Simulation summary

crystal	space group	system	theory	result	lab value
CdNiO2	R-3m	-	GGA-PBE	unit cell dimension a 3.172 Å; c 15.65 Å; crystal density 7.421 g/cm³; mean NN distance 2.197 Å; d_min(Ni–first shell) 2.141 Å; d_max from Ni to its first coordination shell 2.141 Å	-
Tl4V2O7 (thallium pyrovanadate)	P-3m1	-	GGA-PBE	unit cell dimension a 6.076 Å; c 7.914 Å; crystal density 6.770 g/cm³; mean NN distance 2.019 Å; d_min(V–first shell) 1.704 Å; d_max from V to its first coordination shell 1.814 Å	a = 5.939, c = 7.732 Å (293 K, diffraction); Tl4V2O7 (phase not stated): density 8.21 g/cm³ (292 K)
ThB12	Fm-3m	at 5 GPa	r²SCAN	unit cell dimension a 7.546 Å; crystal density 5.591 g/cm³; mean NN distance 1.818 Å; d_min(B–first shell) 1.736 Å; d_max from B to its first coordination shell 1.800 Å; dilatation ΔV/V -2.037 %	ThB12 (UB12 type, Fm-3m): a = 7.612 Å (powder, prepared at 65 kbar, X-ray diffraction)
vaterite calcium carbonate (Ama2 model)	-	biaxial ε∥ = +1%, (001) plane	GGA-PBE	unit cell dimension a 8.612 Å; b-axis lattice constant 6.613 Å; c 4.551 Å; crystal density 2.565 g/cm³; mean NN distance 1.512 Å; d_min(Ca–first shell) 2.367 Å	CaCO3 (Ama2): a = 8.472, b = 7.157, c = 4.127 Å (293 K, diffraction, on the paper's own axes); unstrained CaCO3 (calcite, R-3c): density 2.72 g/cm³ (from specific gravity)
Zn3CrAlO6	R3m	-	PBE+U	unit cell dimension a 3.198 Å; c 41.72 Å	-
corundum-type gallium sesquioxide	-	biaxial ε∥ = +0.8%, (0001) plane	GGA-PBEsol	unit cell dimension a 5.046 Å; c 13.38 Å; crystal density 6.331 g/cm³; mean NN distance 1.940 Å; d_min(O–first shell) 1.940 Å; d_max from O to its first coordination shell 2.088 Å	unstrained Ga2O3 (R-3c): a = 4.982, c = 13.433 Å (powder); unstrained Ga2O3 (α, corundum, R-3c): density 6.4666 g/cm³
BaTiTe2H2	Pmm2	-	GGA-PBE	unit cell dimension a 3.845 Å; b-axis lattice constant 4.200 Å; c 7.586 Å; crystal density 5.996 g/cm³; mean NN distance 2.355 Å; d_min(H–first shell) 1.808 Å	-
GdYTe2	P-6m2	biaxial ε∥ = +2.4%, (11-20) plane	GGA-PBEsol	unit cell dimension a 4.115 Å; c 8.250 Å; crystal density 7.031 g/cm³; mean NN distance 3.112 Å; d_min(Te–first shell) 3.103 Å; d_max from Te to its first coordination shell 3.159 Å	-
Ba2SrSi6N2O12	P3	under 6 GPa	r²SCAN	unit cell dimension a 7.367 Å; c 6.143 Å; crystal density 4.317 g/cm³; mean NN distance 1.752 Å; d_min(Si–first shell) 1.577 Å; d_max from Si to its first coordination shell 1.719 Å	-
PbTiO3	P4mm	-	DFT-LDA	unit cell dimension a 3.865 Å; c 4.030 Å; crystal density 8.358 g/cm³; mean NN distance 2.002 Å	a = 3.902, c = 4.143 Å (tetragonal perovskite), density 7.9 g/cm³ (single crystal)
TaCr5N6	P-6m2	-3% biaxial strain in the (0001) plane	GGA-PBE	unit cell dimension a 2.663 Å; c 16.05 Å; crystal density 8.840 g/cm³; mean NN distance 2.021 Å; d_min(Ta–first shell) 2.182 Å; d_max from Ta to its first coordination shell 2.182 Å	-
TaNb2VO10	Pm	-	r²SCAN	unit cell dimension a 3.950 Å; b-axis lattice constant 3.771 Å; c 12.67 Å; crystal density 5.083 g/cm³; mean NN distance 1.824 Å; conventional-cell β 90.04 °	-
OsGe	P213	+1.6% biaxial strain in the (111) plane	GGA-PBEsol	unit cell dimension a 4.920 Å; crystal density 14.67 g/cm³; mean NN distance 2.446 Å; d_min(Os–first shell) 2.422 Å; d_max from Os to its first coordination shell 2.504 Å; perpendicular strain ε⊥ along the (111) normal -0.911 %	-
InGa2Sb3	P3m1	-	r²SCAN	unit cell dimension a 4.422 Å; c 21.95 Å; crystal density 5.535 g/cm³; mean NN distance 2.691 Å	-
RuNiGe2	P4/mmm	-	GGA-PBE	unit cell dimension a 3.053 Å; c 5.818 Å; crystal density 9.341 g/cm³; mean NN distance 2.587 Å; d_min(Ge–first shell) 2.570 Å; d_max from Ge to its first coordination shell 3.053 Å	-
InGa7P5As3	Cm	uniaxial [010] strain of +1%	GGA-PBE	unit cell dimension a 26.15 Å; b-axis lattice constant 4.035 Å; c 6.905 Å; crystal density 4.494 g/cm³; mean NN distance 2.414 Å; d_min(As–first shell) 2.476 Å	-
Li2CuNbO4	P-6m2	-	GGA-PBEsol	unit cell dimension a 3.384 Å; c 9.154 Å; crystal density 4.285 g/cm³; mean NN distance 1.958 Å	-
Ga7P4As2Sb	R3m	uniaxial [0001] strain of -1.5%	GGA-PBE	unit cell dimension a 4.024 Å; c 67.91 Å; crystal density 4.622 g/cm³; mean NN distance 2.409 Å; d_min(Sb–first shell) 2.564 Å; d_max from Sb to its first coordination shell 2.649 Å	-
MgCr4O7	C2/c	-	PBE+U	unit cell dimension a 14.24 Å; b-axis lattice constant 8.993 Å; c 5.468 Å; conventional-cell β 112.4 °	-
PbGe	F-43m	-	GGA-PBE	unit cell dimension a 6.451 Å; crystal density 6.922 g/cm³; mean NN distance 2.793 Å	-
4H-germanium	-	biaxial ε∥ = +3%, (0001) plane	GGA-PBEsol	unit cell dimension a 4.136 Å; c 13.02 Å; crystal density 5.003 g/cm³; mean NN distance 2.478 Å; d_min(Ge–first shell) 2.463 Å; d_max from Ge to its first coordination shell 2.511 Å	unstrained Ge (4-layer polytype, P63/mmc): a = 3.99, c = 13.107 Å (powder X-ray diffraction refinement); unstrained Ge (fcc, Fd-3m): density 5.32 g/cm³ (293 K)
millerite-type nickel monoselenide	-	-	GGA-PBEsol	unit cell dimension a 9.838 Å; c 3.291 Å; crystal density 7.458 g/cm³; mean NN distance 2.341 Å	a = 10.01 Å (mäkinenite (γ)), density 7.114 g/cm³ (γ, millerite type, powder, X-ray)
Rb2Se (dirubidium selenide)	P63/mmc	under 0.5 GPa	GGA-PBE	unit cell dimension a 5.741 Å; c 7.682 Å; crystal density 3.785 g/cm³; mean NN distance 3.487 Å; average first-shell bond length around the Rb site 3.741 Å	Rb2Se (cubic, Fm-3m) at ambient pressure: density 3.22 g/cm³ (298 K)
SmV2Fe10	Immm	-	GGA-PBE	unit cell dimension a 4.676 Å; b-axis lattice constant 8.477 Å; c 8.549 Å	-
CsCl-type IrAl	-	under 4 GPa	GGA-PBE	unit cell dimension a 2.999 Å; crystal density 13.49 g/cm³; mean NN distance 2.597 Å; d_min(Ir–first shell) 2.597 Å; d_max from Ir to its first coordination shell 2.597 Å; dilatation ΔV/V -1.653 %	IrAl (Pm-3m) at ambient pressure: a = 2.988 Å (polycrystal, X-ray diffraction); IrAl (Pm-3m) at ambient pressure: density 13.709 g/cm³ (X-ray)
La2TiBiO6	R3	-	GGA-PBEsol	unit cell dimension a 5.926 Å; c 15.48 Å; crystal density 6.675 g/cm³; mean NN distance 2.102 Å; d_min(Ti–first shell) 1.871 Å; d_max from Ti to its first coordination shell 1.871 Å	-
Gd7Fe4InGe12	P4/m	-	PBE+U	unit cell dimension a 10.53 Å; c 4.268 Å	-
Ca3FeN3	P63/m	biaxial ε∥ = -0.5%, (0001) plane	GGA-PBEsol	unit cell dimension a 7.071 Å; c 4.944 Å; crystal density 3.383 g/cm³; mean NN distance 2.041 Å; d_min(Ca–first shell) 2.434 Å; d_max from Ca to its first coordination shell 2.585 Å	-
Mo3VS8	P-6m2	-	PBE+D3(BJ)	unit cell dimension a 3.148 Å; c 23.86 Å; crystal density 4.828 g/cm³; mean NN distance 2.386 Å	-
WMo3S4Se4	P3m1	uniaxial [11-20] strain of +1.5%	PBE+D3(BJ)	unit cell dimension a 3.216 Å; c 24.80 Å; crystal density 6.786 g/cm³; mean NN distance 2.452 Å; d_min(Mo–first shell) 2.401 Å; d_max from Mo to its first coordination shell 2.530 Å	-
Heusler TaRu2Al	-	-	GGA-PBE	unit cell dimension a 6.183 Å; crystal density 11.52 g/cm³; mean NN distance 2.677 Å	a = 6.13 Å (powder X-ray diffraction)
SVO4F	Pnma	-	PBE+U	unit cell dimension a 7.519 Å; b-axis lattice constant 6.384 Å; c 7.509 Å	-